DFT results

Compound & Space group & System & Functional & Remark & Result & experimental value \\
\hline
CdSbS$_2$Cl & C2/m & - & DFT-HSE06 & - & calculated band gap 2.34 eV & - \\
copper(I) oxide & P4$_2$/mnm & - & DFT-PBEsol & - & average volume per atom 11.1 Å³ per atom & Cu2O (Pn-3m): volume = 12.97 Å³/atom (diffraction) \\
Ni$_3$Mo$_2$Al & P4/mmm & - & MACE-MPA-0 (machine-learned potential) & without LO-TO splitting & ω$_{max}$(Γ) 291 cm^-1 & - \\
Cd2Al2SiGeO8F2 & C2 & -0.8% uniaxial strain along [010] & HSE06+BSE & - & refractive index at 589 nm including excitonic effects 1.859 & - \\
Sc$_2$FeCo$_3$ & R$\bar{3}$m & - & DFT-PBEsol & - & bulk modulus 113 GPa & - \\
Zr4NbC4 & I4/m & - & DFT-PBEsol & - & average DOS within approximately ±0.2 eV of the Fermi level 0.463 states/eV per atom; G$_{VRH}$ 134.4 GPa; Hill-averaged Young's modulus 330.7 GPa; stiffness matrix element C11 408.1 GPa; stiffness matrix element C12 87.40 GPa; stiffness matrix element C13 111.0 GPa & - \\
Zn$_3$CuS$_4$ & P$\bar{4}$3m & uniaxially strained by +3% along [111] & DFT-PBEsol & - & average DOS within approximately ±0.2 eV of the Fermi level 0.572 states/eV per atom; strain energy per atom 4.826 meV per atom; uniaxial stress (tension positive) 2.873 GPa & - \\
K$_2$CaCl$_4$ & I4/mmm & - & MS-B86bl & - & harmonic average of the effective mass of holes over crystal directions 2.951 m0 & - \\
B2 VRu & - & initialized in the CsCl-type phase & mBEEF & - & formation enthalpy -0.31 eV/atom & - \\
V$_5$S$_4$ & I4/m & (100)-plane biaxial strain: +2.4%, cell clamped out of plane & MACE-MPA-0 (machine-learned potential) & - & strain energy per atom 12.03 meV per atom; mean in-plane normal stress in the tension-positive convention 5.271 GPa & - \\
ScInS3 & Cmc21 & - & HSE06+D3(BJ) & - & calculated band gap 2.69 eV & - \\
Mn$_2$Pt$_5$Co & P3m1 & ε$_{biax}$ = +3% in the (0001) plane & DFT-r2SCAN & - & net spin moment 1.40 μB per atom & - \\
LaGaAsBi & C222$_1$ & - & DFT-HSE06 & - & calculated band gap 0.00 eV & - \\
Ti8Fe6IrPt & I4/mmm & -2% biaxial strain in the (110) plane & r2SCAN+rVV10 & - & calculated band gap 0.00 eV & - \\
TiPt2 & I41/amd & - & MACE-MPA-0 (machine-learned potential) & - & G$_{VRH}$ 93.53 GPa; Hill-averaged Young's modulus 247.2 GPa; stiffness matrix element C11 329.1 GPa; stiffness matrix element C12 198.9 GPa; stiffness matrix element C13 176.2 GPa; stiffness matrix element C33 320.3 GPa & - \\
Hf$_2$SnS$_2$Se$_4$ & P3m1 & - & DFT (LDA) & - & calculated band gap 0.21 eV & - \\
C$_{22}$H$_{24}$Se$_4$ & P$\bar{1}$ & - & HSE06+D3(BJ) & doubtful & m$_e$* 4.47 m0 & - \\
CdMoF$_6$ & R$\bar{3}$ & (0001)-plane biaxial strain: +1.6%, cell clamped out of plane & DFT-PBEsol & doubtful: the gap is so narrow that the bands may be crossed or inverted & calculated band gap 0.04 eV & - \\
GaB$_2$As$_2$Sb & Imm2 & ε$_{biax}$ = +1% in the (100) plane & DFT-HSE06 & - & calculated band gap 0.00 eV & - \\
chalcopyrite magnesium germanium phosphide & - & under an applied pressure of 4.5 GPa & DFT-HSE06 & - & cell parameter a 5.673 Å; cell length c 10.32 Å; density ρ 3.176 g/cm3; average nearest-neighbor distance 2.340 Å; shortest P–neighbor distance in the first coordination shell 2.291 Å; first-shell P bond distance (max.) 2.486 Å & MgGeP2 (sphalerite, F-43m) at ambient pressure: density = 2.92 g/cm³ (298 K, X-ray) \\
VCuCd2 & P4/mmm & - & DFT-r2SCAN & not the ground state; doubtful & average volume per atom 17.3 Å³ per atom & - \\
C$_6$H$_4$ClNO$_2$ & P$\bar{1}$ & - & HSE06+D3 & - & cell parameter a 3.822 Å; cell length b 5.703 Å; cell length c 14.78 Å; density ρ 1.669 g/cm3; average nearest-neighbor distance 1.195 Å; shortest C–neighbor distance in the first coordination shell 1.080 Å & a = 3.741, b = 5.761, c = 14.737 Å (single crystal, 90 K, single-crystal X-ray diffraction, on the paper's own axes) \\
Ca$_4$Ag$_3$Ge & R$\bar{3}$m & - & mBEEF & doubtful: it includes the strain energy of another functional's geometry & formation enthalpy -0.43 eV/atom & - \\
CsPtF$_6$ & R$\bar{3}$m & uniaxially strained by -3% along [1$\bar{1}$00] & DFT-r2SCAN & - & average volume per atom 17.7 Å³ per atom & - \\